With GFN1-xTB (tight binding), we obtain for Ti5C2N3 (Immm) an atomic volume of 9.5 A^3/atom.

Calculations on PtS (No. 84) (-1% biaxial strain in the (100) plane) with DFT (r2SCAN) yield an atomic volume of 17.1 A^3/atom. In experiments on unstrained PtS (P42/mmc), the volume is 18.36 Å³/atom (diffraction).

Calculations on WCr3B4 (No. 7) (+2.4% biaxial strain in the (001) plane) with DFT-PBEsol yield an average DOS within approximately ±0.4 eV of the Fermi level of 0.621 states/eV per atom, an E_strain of 19.79 meV per atom and a mean in-plane stress σ_∥ (positive = tensile) of 14.65 GPa.

Calculations on AuNa5As2 (No. 166) with DFT (r2SCAN) yield a Hill shear modulus of 13.05 GPa, an isotropic Young's modulus in the Voigt–Reuss–Hill (VRH) scheme of 34.22 GPa, an elastic stiffness coefficient c11 of 55.04 GPa, an elastic stiffness coefficient c12 of 24.85 GPa and an elastic stiffness coefficient c13 of 9.44 GPa.

With hybrid DFT (HSE06), we obtain for YSrF5 (No. 71) an atomic volume of 19.9 A^3/atom.

With SevenNet-0 (machine-learned potential), we obtain for Al5CoRh4 (No. 123) an elastic stiffness coefficient c44 of 61.21 GPa, a Poisson's ratio ν_H in the Hill approximation of 0.384, a polycrystalline longitudinal sound velocity of 5.735 km s⁻¹, a polycrystalline shear wave velocity of 2.486 km s⁻¹ and a Θ_D (elastic) of 353.7 K.

With SevenNet-0 (machine-learned potential), we obtain for Ni3Fe (Pmmn) (-3% biaxial strain in the (001) plane) an E_strain of 16.77 meV per atom and a mean in-plane stress σ_∥ (positive = tensile) of -8.579 GPa.

Calculations on Re3Ge (No. 139) with DFT (r2SCAN) yield an atomic volume of 14.6 A^3/atom.